First-principles data

[PET-OMat-S (machine-learned potential)] MgZnSe2 [R-3m], +1% uniaxial strain along [0001]: volume per atom = 20.3 Å³ per atom
[rev-vdW-DF2] H12CuPbN2O6 [P-1]: volume per atom = 8.1 Å³ per atom
[PET-OMat-S (machine-learned potential)] ZnPbSe2 [R3m]: volume per atom = 31.0 Å³ per atom
[MACE-MPA-0 (machine-learned potential)] ordered Zr0.5Hf0.5O2 [R-3m]: volume per atom = 11.2 Å³ per atom
[PBE] B2 FeCo: volume per atom = 11.5 Å³ per atom [measured: volume 11.66 Å³/atom (diffraction)]
[PET-OMAD-S (machine-learned potential)] SnGe3O8 [Immm], +1.2% uniaxial strain along [010]: volume per atom = 10.2 Å³ per atom
[PET-MAD-S 1.6 (machine-learned potential)] NbWO4 [Cmmm]: volume per atom = 11.4 Å³ per atom
[MACE-MPA-0 (machine-learned potential)] Lu2Si3N4O3 [P-42_1m]: volume per atom = 11.6 Å³ per atom
[GFN1-xTB (tight binding)] GaP [R-3m], (10-10) in-plane biaxial strain of -0.8%: volume per atom = 23.3 Å³ per atom [measured: unstrained GaP (F-43m): volume 20.24 Å³/atom (diffraction)]
[r²SCAN] ordered Pt2Ge0.75Si0.25 [P-6m2]: volume per atom = 15.6 Å³ per atom
[PBEsol] TaTiGeSi3 [C2], 6 GPa: volume per atom = 14.0 Å³ per atom
[PET-MAD-S 1.6+D3(BJ) (machine-learned potential)] WTiO5 [I4mm], 12 GPa: volume per atom = 15.7 Å³ per atom
[LDA] Ti2HfPb3O9 [Cm]: volume per atom = 12.6 Å³ per atom
[PBEsol] Cd3Li [Fm-3m], 3 GPa: volume per atom = 18.2 Å³ per atom
[CHGNet 0.3.0 (machine-learned potential)] PbMgSeTe [P3m1]: volume per atom = 34.2 Å³ per atom
[PBE] MoCrO6 [P4/n] (remark: doubtful): volume per atom = 14.8 Å³ per atom
[PBE] rock-salt BiSe, 1 GPa: volume per atom = 28.7 Å³ per atom [measured: BiSe (Fm-3m) at ambient pressure: volume 26.87 Å³/atom (diffraction)]
[PBE] Te8S [C2]: volume per atom = 33.8 Å³ per atom
[PBE] AlRu3W3Si2 [P-62m], 2 GPa: volume per atom = 14.4 Å³ per atom
[PBEsol] AgRb5Te3 [P-62m]: volume per atom = 47.3 Å³ per atom
[PBEsol] CaCu5-type Ni5Y: volume per atom = 13.0 Å³ per atom [measured: volume 13.65 Å³/atom (diffraction)]
[LDA] GaPtSc2 [Fm-3m]: volume per atom = 17.3 Å³ per atom
[PBEsol] Cr3Zr4N7 [C2/m]: volume per atom = 10.6 Å³ per atom
[rev-vdW-DF2] HS [Fm-3m]: volume per atom = 9.6 Å³ per atom
[rigid-ion Morse (force field)] TiSi2O6 [C2/c]: volume per atom = 11.5 Å³ per atom
[PET-MAD-S 1.6 (machine-learned potential)] NbZrGe4 [F222]: volume per atom = 17.1 Å³ per atom
[PBEsol] ordered AlW0.5Mo0.5 [C2/m], (001) in-plane biaxial strain of +1%: volume per atom = 15.2 Å³ per atom
[SevenNet-l3i5 (machine-learned potential)] LuYLa2O6 [Pm]: volume per atom = 14.9 Å³ per atom
[PBE] rock-salt NaBr [Fm-3m], +2% uniaxial strain along [001]: volume per atom = 27.6 Å³ per atom [measured: unstrained NaBr (Fm-3m): volume 26.64 Å³/atom (diffraction)]
[PET-OMat-S (machine-learned potential)] BiCoTi [F-43m]: volume per atom = 18.3 Å³ per atom
[PBEsol] MnBaSb2 [I4/mmm]: volume per atom = 28.7 Å³ per atom [measured: volume 31.22 Å³/atom (diffraction)]
[PBE] ordered Ag2Sb0.5As0.5 [P4mm]: volume per atom = 20.4 Å³ per atom